First-principles data

| Crystal | Symmetry | Case | Functional | Remark | Result | experimental value |
|---|---|---|---|---|---|---|
| Ta2WB6 | R-3m | - | PET-OMat-S (machine-learned potential) | - | GH 171.4 GPa; Hill-averaged Young's modulus 430.1 GPa; elastic stiffness constant C11 564.8 GPa; elastic stiffness constant C12 137.7 GPa; elastic stiffness constant C13 215.1 GPa; elastic stiffness constant C33 381.0 GPa | - |
| K4Cu4SeS3 | Imm2 | (010) biaxial strain, ε∥ = +2.4%, ε⊥ = 0 | PBEsol | - | calculated lowest direct band-gap energy E_dir 0.259 eV | - |
| LiHg2AlSe4 | I-4 | biaxial ε∥ = +1%, (110) plane | r2SCAN | - | lowest q = 0 optical phonon frequency ν_opt (minus sign if imaginary) 27.95 cm⁻¹ | - |
| MnAl2Pd9 | P-3m1 | - | BEEF-vdW | doubtful: the cell and its end members may not have kept one structure | MnPd3–AlPd3 mixing energy (Pm-3m endmembers as reference) -0.447 meV per atom | - |
| Sc3AlN | P6_3/mmc | - | PBEsol | - | bulk elastic modulus 87 GPa | - |
| Nb4Co4Ga2BiSb | I-4 | - | HSE06 | - | a-axis lattice constant 5.817 Å; c 11.60 Å; ρ 9.117 g/cm^3; avg. NN distance rNN 2.457 Å | - |
| PbTe | P6_3/mmc | -0.8% uniaxial deformation along [11-20] | SevenNet-l3i5 (machine-learned potential) | - | volume per atom 35 Å^3/atom | unstrained PbTe (Fm-3m): volume 33.36 Å³/atom (120 K, diffraction) |
| GeH3Cl | Cmc21 | - | HISS | - | calculated E_gap 6.8 eV | - |
| Ag2O | P4_2/mnm | - | HSE06 | - | formation energy from the elements 0.1 eV atom⁻¹ | Ag2O (Pn-3m): formation enthalpy -31.1 kJ/mol (298.15 K) |
| Cs2MoO2S2 | C2/c | - | r²SCAN+D3(BJ) | - | calculated E_gap 2.5 eV | - |
| In3GaP3As | Pm | -0.75% biaxial strain in the (001) plane | TM | - | strain-induced change in total energy 1.133 meV per atom; average in-plane stress (tensile positive) -0.958 GPa | - |
| La3YP4 | Pm-3m | - | r2SCAN | - | formation energy from the elements -1.8 eV atom⁻¹ | - |
| Mo6SiAs | Pm-3 | - | PBEsol | - | formation energy from the elements -0.2 eV atom⁻¹ | - |
| CaNbB4 | P6/mmm | - | r²SCAN-L | - | volume per atom 10 Å^3/atom | - |
| InGa3P2As2 | R3m | - | PBEsol | - | lowest q = 0 optical phonon frequency ν_opt (minus sign if imaginary) 41.11 cm⁻¹ | - |
| GaBP2 | P-4m2 | - | GW (G₀W₀@HSE06) | - | calculated E_gap 1.5 eV | - |
| NbMo2C | Cmcm | using the NbV2C cell parameters | r2SCAN | - | lowest q = 0 optical phonon frequency ν_opt (minus sign if imaginary) 171.2 cm⁻¹ | - |
| ZrMo2NbN4 | P4/mmm | - | HSE06 | - | calculated E_gap 0.0 eV | - |
| NbPt2 | Immm | biaxial ε∥ = +0.8%, (001) plane | SOGGA11 | without LO-TO splitting | highest Γ-point phonon frequency 174 cm⁻¹ | - |
| Ta2Nb3TiC6 | P3m1 | - | MACE-MPA-0 (machine-learned potential) | - | bulk elastic modulus 332 GPa | - |
| ScVO4 | Cmcm | - | r²SCAN+D3(BJ) | - | effective mass of electrons 1.15 m0 | - |
| RbTlS | R3m | - | MS0 | - | volume per atom 35 Å^3/atom | - |
| Zr3GeO8 | P-43m | - | MACE-MPA-0 (machine-learned potential) | without LO-TO splitting | highest Γ-point phonon frequency 712 cm⁻¹ | - |
| HOF | P2_12_12_1 | under 4 GPa pressure | MACE-MPA-0+D3(BJ) (machine-learned potential) | doubtful: it relaxed to a cell whose proportions differ from the given one's by over 8% | volume per atom 9 Å^3/atom | - |